formula, symmetry, case, observed, functional, remark, result
SiMnSe4, "C2/m, monoclinic", -, -, DFT-r2SCAN, -, total magnetic moment per atom 0.49 μB/atom
NbCo4Mo5, "P4/mmm, tetragonal", -, -, DFT-PBEsol, -, total magnetic moment per atom 0.08 μB/atom
Ca2BiI, R-3m, on the lattice of Sr2BiI, -, DFT-r2SCAN, -, harmonic mean of the directional hole effective masses 0.465 m₀; G_VRH 5.79 GPa; Hill-averaged Young's modulus 15.24 GPa; elastic stiffness constant C11 34.67 GPa; elastic stiffness constant C12 8.46 GPa
W2Si3C5, "Imm2, orthorhombic", +1.5% uniaxial deformation along [010], -, DFT-PBEsol, -, density of states within about 0.2 eV of the Fermi energy 0.401 states/eV per atom; elastic strain energy 1.757 meV/atom; uniaxial tensile stress (negative in compression) 3.837 GPa
PtCuAl6, P4/mmm, at 6 GPa, -, DFT-PBEsol, -, volume 14.3 Å^3/atom
TiMnO3, R3c, at 2.5 GPa, -, DFT-PBEsol, -, total magnetic moment per atom 0.00 μB/atom
ZrVMoN3, "I4mm, tetragonal", -, -, MACE-MPA-0 (machine-learned potential), -, elastic stiffness constant C44 36.25 GPa; Poisson's ratio ν_H in the Hill approximation 0.359; longitudinal wave velocity of the polycrystalline aggregate 7.168 km/s; transverse sound velocity v_t of the polycrystalline aggregate 3.364 km/s; Θ_D (elastic) 510.4 K
Hf4Zr2CoBi2, "Amm2, orthorhombic", -, -, DFT-PBEsol, -, density of states within about 0.2 eV of the Fermi energy 0.694 states/eV per atom; G_VRH 68.48 GPa; Hill-averaged Young's modulus 173.0 GPa; Poisson's ratio ν_H in the Hill approximation 0.264; longitudinal wave velocity of the polycrystalline aggregate 4.200 km/s; transverse sound velocity v_t of the polycrystalline aggregate 2.380 km/s
NaRhS2, "R-3m, rhombohedral", -, -, DFT (LDA), -, CBM effective mass 0.33 m₀
Li3AcSb2, "P-3m1, trigonal", -, -, DFT-PBEsol, -, volume 23.7 Å^3/atom
vacancy-ordered double perovskite cesium chloroplatinate, "Fm-3m, cubic", +1.6% axial strain along [110] at fixed cross-section, -, vdW-DF3-opt1, doubtful, CBM effective mass 0.74 m₀
SrMgAg2In2, "P-3m1, trigonal", -, -, MS1, -, calculated electronic band gap 0.00 eV
AgAuS2, "C2/m, monoclinic", -, -, r²SCAN+rVV10, -, reflectivity at 589 nm 43.97 %; index of refraction n for 589 nm light 2.941; Im(ñ) at 589 nm 2.337; index of refraction n for 193 nm light 1.899; Im(ñ) at 193 nm 2.051
Sn2InTe4, P2/m, -, -, DFT-HSE06, -, density of states within about 0.2 eV of the Fermi energy 0.311 states/eV per atom; G_VRH 18.51 GPa; Hill-averaged Young's modulus 46.96 GPa; Poisson's ratio ν_H in the Hill approximation 0.269; longitudinal wave velocity of the polycrystalline aggregate 3.053 km/s; transverse sound velocity v_t of the polycrystalline aggregate 1.718 km/s
La2Ir3Pd4, "Fmmm, orthorhombic", -, -, DFT-PBEsol, -, lowest ω_opt(Γ) (< 0 if imaginary) 21.96 cm-1
BaCaMnO4, "I4mm, tetragonal", +1.5% axial strain along [001] at fixed cross-section, -, DFT-r2SCAN, -, total magnetic moment per atom 0.00 μB/atom
MgIn2HfO6, "R-3, rhombohedral", in the unit cell of MgLa2HfO6, -, DFT-HSE06, -, calculated electronic band gap 3.38 eV
SrHOCl, "P63mc, hexagonal", -, -, DFT-r2SCAN, -, E_f -2.35 eV atom⁻¹
Fe3CoMn2, "C2/m, monoclinic", +1.6% biaxial strain parallel to (001), -, MEAM (force field), -, volume 11.9 Å^3/atom
hexagonal lanthana, -, strained +1.8% in shear between [11-20] and [1-100], unstrained La2O3 (P-3m1): band gap 5.5 eV (optical edge), DFT-HSE06, -, calculated electronic band gap 5.29 eV
WGeO4, Pnna, -2% biaxial strain in the (001) plane, -, DFT-HSE06, -, calculated minimum direct band gap 1.829 eV
Cs2Li4MoO6, "P-3m1, trigonal", -, -, DFT-HSE06, -, calculated minimum direct band gap 3.818 eV
Mn3Co4Ge, P4/mmm, -, -, SevenNet-l3i5 (machine-learned potential), doubtful: it relaxed to a cell whose proportions differ from the given one's by over 8%, G_VRH 61.72 GPa; Hill-averaged Young's modulus 162.1 GPa; elastic stiffness constant C11 172.4 GPa; elastic stiffness constant C12 106.3 GPa; elastic stiffness constant C13 152.5 GPa; elastic stiffness constant C33 215.4 GPa
TlYbBr3, "Pm-3m, cubic", in the unit cell of CsYbBr3, -, DFT-HSE06, -, ⟨d_NN⟩ 3.082 Å; mean bond length between the Tl site and its 12 nearest neighbours 4.025 Å